DFT results

Q: What does GGA-PBE give for the (110) surface of Li2AgSn (Fm-3m) (8.9 Å film)?
A: The work function Φ is 3.54 eV.

Q: What does rev-vdW-DF2 give for a two-dimensional crystal of MoReSe4 (Cm) (1 layer)?
A: The work function Φ is 4.41 eV.

Q: What does GGA-PBE give for AgCu2Sn (010) (P21/m) (8.9 Å film)?
A: The work function Φ is 4.47 eV.

Q: What does vdW-DF-C09 give for a two-dimensional crystal of LaZrBr2 (R3m) (3 layers) (remark: doubtful)?
A: The work function Φ is 4.24 eV.

Task: estimate the GGA-PBEsol result for B2 NiAl (110) (18.4 Å film).
Answer: work function Φ 4.83 eV
In the lab, it shows a work function of 4.81 eV (CsCl structure (B2), (110) face, photoemission low-energy cutoff).

Q: What does GGA-PBEsol give for RuNiSi2 (110) (P4/mmm) (8.2 Å film)?
A: The work function Φ is 4.79 eV.

Task: estimate the HSE result for the (110) surface of rock-salt SnTe (Fm-3m) (11.3 Å film) (remark: doubtful: the step to a band edge, which was taken from another method's bands, may not hold here).
Answer: work function Φ 4.43 eV
Experimentally, SnTe (cubic, Fm-3m) has a work function of 5.4 eV (298 K).

Task: estimate the r²SCAN result for Ti2VC3 (001) (Immm) (13.5 Å film).
Answer: work function Φ 3.48 eV

Task: estimate the GGA-PBEsol result for Ta2WSi6 (001) (C222) (6.5 Å film).
Answer: work function Φ 4.13 eV

Q: What does GGA-PBE give for delta1-MoN (11-20) (7.2 Å film)?
A: The work function Φ is 4.33 eV.
Experiment gives MoN (phase not stated) a work function of 5.33 eV (capacitor top electrode material).

Q: What does vdW-DF give for rock-salt TiC (110) (Fm-3m) (6.1 Å film)?
A: The work function Φ is 3.49 eV.
In experiments on it, the work function is 3.7 eV ((110) face).

Q: What does GGA-PBEsol give for Ni2AuBi (110) (Fm-3m) (4.4 Å film)?
A: The work function Φ is 4.45 eV.

Q: What does GGA-PBE give for a (001) film of WGeSi (about 12 Å thick ({101} on the underlying tetragonal axes), with Pd for the outermost Ge)?
A: The work function Φ is 4.51 eV.

Q: What does LDA give for Hf3ZrN4 (100) (Imm2) (6.2 Å film)?
A: The work function Φ is 4.09 eV.

Task: estimate the WC result for a (0001) slab of NbC (about 9 Å thick, with Ta for the outermost Nb).
Answer: work function Φ 3.46 eV

Task: estimate the GGA-PBE result for the (110) surface of AlBAs2 (C2/m) (10.5 Å film).
Answer: work function Φ 4.74 eV